Computed values

At the HSE06@PBE level, the (100) tetragonal hafnium zirconate surface in I-4m2, tetragonal (6.0 Å film) shows an electron affinity (EA) of 2.1 eV. According to HSE06@PBE, the (10-10) 2H-gallium(III) antimonide surface (11.2 Å film) has an electron affinity (EA) of 3.8 eV. Experiment gives GaSb (cubic, F-43m) an electron affinity of 4.06 eV (300 K). According to PBEsol, the (111) cubic strontium difluoride surface (6.7 Å film) has an electron affinity (EA) of 1.3 eV. According to r²SCAN, a nanosheet of In3Al3Se4Te2 (remark: doubtful) has an electron affinity (EA) of 3.6 eV. According to HSE06@PBE, a nanosheet of alpha-germanium(II) selenide (2 layers) has an electron affinity (EA) of 3.3 eV. In experiments on GeSe (Pnma), the electron affinity is 4.27 eV (ionisation energy less the band gap). According to HSE06@PBE, neutral antisite Al on the Cl sublattice in a sheet of aluminium trichloride (supercell of 32 atoms) (remark: doubtful) has an electron affinity (EA) of 3.0 eV. At the vdW-DF-cx level, the (10-10) wurtzite aluminum monophosphide surface (16.8 Å film) shows an electron affinity (EA) of 4.0 eV. At the PBE level, the (10-10) 2H-SiGe surface (6.8 Å film, hydrogen-capped) shows an electron affinity (EA) of 3.5 eV.